First-principles data

With r2SCAN+SOC, we obtain for C15 TaV2 (Fd-3m) (-3% uniaxial deformation along [110]) a mean atomic volume of 14.8 Å³/atom. When unstrained TaV2 (Fd-3m) is measured, the volume is 15.29 Å³/atom (diffraction). With LDA, we obtain for Ti2MoZn (Fm-3m) a mean atomic volume of 14.7 Å³/atom. Calculations on SnSi4Ge2C (Cm) with PET-OMat-S (machine-learned potential) yield a mean atomic volume of 19.5 Å³/atom. With SG4, we obtain for HfNbFe (Imma) a mean atomic volume of 16.2 Å³/atom. Calculations on ordered CdTe0.5Se0.5 (P-4m2) with PET-OMat-S (machine-learned potential) yield a mean atomic volume of 33.1 Å³/atom. With PET-OMAD-S (machine-learned potential), we obtain for pyrite-type PdSe2 (under 8 GPa pressure) a mean atomic volume of 18.0 Å³/atom. Measurements on PdSe2 (Pbca) at ambient pressure find a volume of 21.20 Å³/atom (diffraction). With LDA, we obtain for TaNb5S6 (P-31m) a mean atomic volume of 14.8 Å³/atom. With HSE06, we obtain for CoPt3Al4 (R3) (at 6 GPa) a mean atomic volume of 13.5 Å³/atom.